OFR2 run on SrMgZnSi2 (I-4m2) finished: volume = 20.3 Å³ per atom
PBEsol run on lead(II) oxide (Imm2), +1.6% (001) biaxial strain finished: volume = 19.2 Å³ per atom; vs experimental value: unstrained PbO (P4/nmm): volume = 19.84 Å³/atom (diffraction)
PET-OMat-S (machine-learned potential) run on Cd2HgZnSe4 (Cm) finished: volume = 28.4 Å³ per atom
PBEsol run on YRhInAl4 (P4/mmm) finished: volume = 18.5 Å³ per atom